DFT results

1. RbAg₂AuS₂ (space group C2/c): r2SCANh calculated band gap 2.5 eV
2. PtTaS2Se2 (space group C2/m): TM N(E) within ~0.2 eV of EF 0.582 states/eV per atom
3. SmGd₂AlN (space group P4/mmm): LDA (VWN) magnetization M 4.0 μ_B/atom
4. In₄AlP₃As₂ (space group Imm2): PET-OMAD-S (machine-learned potential) Voigt–Reuss–Hill shear modulus 29.36 GPa, Hill-averaged Young's modulus 76.23 GPa, Voigt-Reuss-Hill Poisson ratio ν_VRH 0.298, calculated Vickers hardness (empirical relation) 4.434 GPa, polycrystalline longitudinal sound velocity 4.620 km s⁻¹, polycrystalline transverse sound velocity 2.479 km s⁻¹
5. In₃Al₂Sb₃As₂ (space group Cm), +1% biaxial strain in the (001) plane: hybrid DFT (HSE06) cell volume per atom 30 Å^3/atom
6. BaPtN (space group P42/mmc): DFT (LDA) K0 116 GPa
7. Mg2ZrPbO6 (space group R3): DFT (r2SCAN) (remark: doubtful) hole effective mass mh* harmonically averaged over directions 2.046 m_e
8. TiTaGaC (space group P-3m1): DFT (r2SCAN) cell volume per atom 14 Å^3/atom
9. TiSi₂O₆ (space group C222), at 5 GPa: DFT (PBEsol) (remark: doubtful) me* 2.80 m_e
10. Pb₂SnSTe₂ (space group I4/mmm), at 4.5 GPa: r2SCAN50 calculated band gap 1.8 eV
11. Pb2Zr3O8 (space group C2/m), +1% biaxial strain in the (010) plane: PET-MAD-S 1.6 (machine-learned potential) cell volume per atom 16 Å^3/atom
12. WTiSn₂Se₈ (space group C2/m), -0.5% biaxial strain in the (001) plane: DFT (r2SCAN) unit-cell parameter a 13.00 Å, unit-cell parameter b 7.785 Å, lattice parameter c 7.211 Å, crystal density 5.971 g cm⁻³, mean NN distance 2.580 Å, shortest Sn nearest-neighbour distance 2.742 Å
13. Sr2Cu2ZrSe5 (space group C2/m), -1.5% uniaxial strain along [010]: hybrid DFT (HSE06) calculated minimum direct energy gap 0.804 eV
14. Ba₄PbSeI₂ (space group P2/m), -3% biaxial strain in the (001) plane: WC E(ε) − E(0) 7.921 meV atom⁻¹, ⟨σ∥⟩ (tension positive) -1.049 GPa
15. WRuCo₄ (space group F4̄3m): PET-OMat-S (machine-learned potential) Voigt–Reuss–Hill shear modulus 111.0 GPa, Hill-averaged Young's modulus 266.8 GPa, C11 308.4 GPa, C12 69.48 GPa, C44 105.7 GPa, Voigt-Reuss-Hill Poisson ratio ν_VRH 0.202
16. L12 TiRh₃, +5.4% shear strain between [110] and [001]: HSE03 calculated band gap 0.0 eV; vs measured: unstrained TiRh3 (Pm-3m): band gap = 0 eV (a metal, no gap)
17. Sc₂MnCdC (space group P4/mmm): DFT (PBEsol) (remark: not the ground state; doubtful) N(E) within ~0.2 eV of EF 0.681 states/eV per atom, Voigt–Reuss–Hill shear modulus 81.93 GPa, Hill-averaged Young's modulus 203.7 GPa, C11 265.1 GPa, C12 20.85 GPa, C13 71.45 GPa
18. karelianite (vanadium trioxide), +2% uniaxial strain along [11-20]: DFT (r2SCAN) cell volume per atom 10 Å^3/atom; vs measured: unstrained V2O3 (R-3c): volume = 9.91 Å³/atom (diffraction)
19. SrPbGeSe4 (space group Ama2): r2SCAN+rVV10 cell volume per atom 28 Å^3/atom
20. Nb₄MnCrB₄ (space group P4/m): WC N(E) within ~0.2 eV of EF 0.456 states/eV per atom
21. Ag₄Zn₂SiGeSe₄Te₄ (space group C2): DFT (r2SCAN) me* 0.12 m_e
22. Y₃AsS (space group P2₁/m): PET-MAD-S 1.6 (machine-learned potential) cell volume per atom 25 Å^3/atom
23. PtRhNi (space group P3m1): DFT (r2SCAN) ΔHf 0.0 eV atom⁻¹
24. C₆H₁₆Al₂Cl₄N₂ (space group P1̄), at 1 GPa: TASK hole effective mass mh* harmonically averaged over directions 3.005 m_e